{"compound": "β-TiBr3", "space_group": "P63/mcm", "method": "DFT-LDA", "largest local magnetic moment (spin contribution) [μ_B]": 0.152}
{"compound": "TiO2(B)", "space_group": "C2/m", "system": "biaxial ε_∥ = +0.75%, (100) plane", "experiment": "unstrained TiO2 (P42/mnm): volume = 10.41 Å³/atom (diffraction)", "method": "DFT (PBEsol)", "mean atomic volume [Å³/atom]": 12}
{"compound": "orthorhombic IrMnO4", "space_group": "Cmmm", "method": "PW91", "remark": "not the ground state", "DOS within ~0.2 eV of E_F [states/eV per atom]": 0.513, "spin polarisation near the Fermi level [%]": 25.64, "largest local magnetic moment (spin contribution) [μ_B]": 2.326}
{"compound": "tetragonal Ta3Ga2", "space_group": "P4/mbm", "system": "biaxial ε_∥ = +2%, (110) plane", "method": "DFT (PBE)", "DOS within ~0.2 eV of E_F [states/eV per atom]": 0.353, "energy relative to the unstrained structure [meV/atom]": 13.06, "mean in-plane normal stress in the tension-positive convention [GPa]": 6.168}
{"compound": "tetragonal PbCaTi2O6", "space_group": "P4/mmm", "method": "DFT (PBEsol)", "heat of formation [eV/atom]": -2.8}
{"compound": "orthorhombic ordered Mg0.5Zn0.5O", "space_group": "Fmm2", "method": "vdW-DF-cx", "mean atomic volume [Å³/atom]": 12}
{"compound": "trigonal InVC2", "space_group": "P3m1", "system": "[0001] axis strained uniaxially by +2%", "method": "PET-MAD-S 1.6 (machine-learned potential)", "energy relative to the unstrained structure [meV/atom]": 2.784, "tension-positive uniaxial stress [GPa]": 3.301}
{"compound": "tetragonal CuAl2", "space_group": "I4/mmm", "method": "PET-OMat-S (machine-learned potential)", "elastic tensor component C11 [GPa]": 143.1, "elastic tensor component C12 [GPa]": 97.68, "elastic tensor component C13 [GPa]": 60.56, "elastic tensor component C33 [GPa]": 171.4, "elastic tensor component C44 [GPa]": -6.08}
{"compound": "hexagonal MoTaS2Se2", "space_group": "P-6m2", "system": "same cell size and shape as MoReS2Se2", "method": "r2SCAN+rVV10", "DOS within ~0.2 eV of E_F [states/eV per atom]": 0.638}
{"compound": "Pb2TiHfO6", "space_group": "P4/mmm", "method": "MACE-MPA-0 (machine-learned potential)", "heat of formation [eV/atom]": -2.6}
{"compound": "B1 SrTe", "method": "DFT (PBE)", "remark": "without LO-TO splitting", "highest phonon wavenumber at q = 0 (without LO–TO splitting) [1/cm]": 111}
{"compound": "AgO4I", "space_group": "I-42m", "system": "+0.5% biaxial strain in the (001) plane", "experiment": "unstrained AgO4I (I41/a): volume = 14.51 Å³/atom (diffraction)", "method": "PBE+D3(BJ)", "mean atomic volume [Å³/atom]": 16}